formula & symmetry & system & functional & remark & result & lab value \\
\hline
Co2PtSi6 & P-3m1 & - & MACE-MPA-0 (machine-learned potential) & - & stiffness matrix element C44 47.87 GPa & - \\
In2GaAlO6 & R3 & +1% biaxial strain in the (0001) plane & DFT-PBEsol & - & atomic volume 10.9 A^3/atom & - \\
GeSiO$_4$ & P2$_1$/c & uniaxial strain ∥ [001]: +2%, transverse dimensions constant & DFT-PBE & - & ⟨d$_{NN}$⟩ 1.806 Å; distance from silicon to the closest atom in its first coordination shell 1.767 Å; longest Si bond length in the first coordination shell 1.888 Å & - \\
Co$_5$RuZrGe$_6$ & Cmm2 & biaxially strained by +3% in the (010) plane & DFT-PBEsol & - & cell parameter a 5.130 Å; unit-cell parameter b 8.712 Å; c 7.956 Å; mass density 8.618 g/cm3; ⟨d$_{NN}$⟩ 2.471 Å; distance from zirconium to the closest atom in its first coordination shell 2.703 Å & - \\
antiperovskite Li$_3$OF & - & - & GW (G₀W₀@PBE) & - & calculated lowest direct band-gap energy E$_{dir}$ 8.513 eV & - \\
Cu2O & Pn-3m & -0.75% biaxial strain in the (001) plane & DFT-PBEsol & - & atomic volume 12.6 A^3/atom & unstrained Cu2O (Pn-3m): volume 12.96 Å³/atom (diffraction) \\
Al$_{12}$MoWTa$_2$ & Pmmm & under +1.5% shear between [001] and [010] & DFT-PBEsol & doubtful & density of electronic states g(E) within roughly 0.4 eV on either side of the Fermi level 0.373 states/eV per atom & - \\
CuTe$_2$I & - & two-dimensional (2D) nanosheet & DFT-PBEsol & - & ⟨d$_{NN}$⟩ 2.538 Å; out-of-plane distance between the outermost atoms 3.371 Å; cell parameter a 5.210 Å; unit-cell parameter b 8.322 Å; average distance from the I site to its 2 nearest neighbors 2.598 Å & - \\
ZnBeSe$_2$ & I$\bar{4}$2d & - & DFT-PBE & - & calculated electronic band gap 2.41 eV & - \\
SbNbCl4I4 & Pmmm & - & PBE+D3(BJ) & - & mass density 4.666 g/cm3; ⟨d$_{NN}$⟩ 2.616 Å & - \\
Al$_2$YLaO$_6$ & R32 & - & DFT-PBEsol & - & atomic volume 10.5 A^3/atom & - \\
NbSiC2 & P3m1 & - & PET-OMat-S (machine-learned potential) & - & bulk elastic modulus 187 GPa & - \\